{"compound": "cubic HgLiP", "space_group": "F-43m", "system": "(111) plane strained biaxially by +1%", "method": "GGA-PBE", "cell parameter a [Å]": 6.189, "density [g/cm³]": 6.682, "average distance from each atom to its closest neighbor [Å]": 2.661, "distance from mercury to the closest atom in its first coordination shell [Å]": 2.665, "first-shell Hg bond distance (max.) [Å]": 2.685, "ε⊥ (normal to the (111) plane) [%]": -0.571}
{"compound": "tetragonal SSeZn2", "space_group": "P-4m2", "system": "(001) plane strained biaxially by -1%", "method": "DFT-LDA", "atomic volume [Å³/atom]": 20}
{"compound": "CsCl-type CoSi", "space_group": "Pm-3m", "method": "revPBE", "atomic volume [Å³/atom]": 11}
{"compound": "TiSiO4", "space_group": "Cmmm", "system": "+1% biaxial strain in the (001) plane", "method": "PET-OMat-S (machine-learned potential)", "lowest optical phonon frequency at Γ (imaginary shown as negative) [cm⁻¹]": 70.20}
{"compound": "orthorhombic Co3Fe2Pt", "space_group": "Cmmm", "method": "GGA-PBEsol", "cell parameter a [Å]": 4.102, "cell parameter along the b axis [Å]": 12.16, "c [Å]": 2.808, "density [g/cm³]": 11.47, "average distance from each atom to its closest neighbor [Å]": 2.410}
{"compound": "rhombohedral Cl3Ge2N3Zn2", "space_group": "R3", "method": "GGA-PBEsol", "formation energy from the elements [eV per atom]": -0.3}
{"compound": "cubic elemental antimony", "space_group": "Im-3m", "method": "SCAN", "mean density of states in a window of roughly ±0.2 eV centred on EF [states/eV per atom]": 0.580, "mean carrier speed at the Fermi energy [10⁵ m/s]": 14.91}
{"compound": "tetragonal GaGeSbSe4", "space_group": "I-4m2", "method": "PW91", "mean density of states in a window of roughly ±0.2 eV centred on EF [states/eV per atom]": 0.290}
{"compound": "kesterite Cu2HgSe4Sn", "method": "SevenNet-l3i5 (machine-learned potential)", "remark": "without LO-TO splitting", "top zone-centre optical mode [cm⁻¹]": 198}
{"compound": "gallium monotelluride", "system": "freestanding sheet, isotropic in-plane strain of +1%", "method": "GGA-PBE", "electron affinity χ [eV]": 3.8}
{"compound": "magnesite (MgCO3)", "space_group": "R-3c", "method": "GGA-PBEsol", "directionally averaged hole effective mass (harmonic mean) [mₑ]": 3.230}
{"compound": "α-tin(II) oxide", "space_group": "P4/nmm", "method": "rev-vdW-DF2", "atomic volume [Å³/atom]": 18, "expt.": "volume = 18.13 Å³/atom (296 K, diffraction)"}
{"compound": "hexagonal Ru3Si2Th", "space_group": "P6/mmm", "system": "(11-20) plane strained biaxially by +2%", "method": "GGA-PBEsol", "remark": "doubtful", "E(ε) − E(0) [meV per atom]": 14.62}
{"compound": "trigonal C3Ge9Sn4", "space_group": "P3m1", "method": "GGA-PBEsol", "calculated electronic band gap [eV]": 0.0}
{"compound": "rhombohedral InN2Sc", "space_group": "R-3m", "system": "at a pressure of 4 GPa", "method": "GGA-PBE", "remark": "without LO-TO splitting", "top zone-centre optical mode [cm⁻¹]": 580}
{"compound": "orthorhombic HfMoSi", "space_group": "Pnma", "system": "+4.5% [010]/[001] shear strain", "method": "WC", "mean density of states in a window of roughly ±0.4 eV centred on EF [states/eV per atom]": 0.431}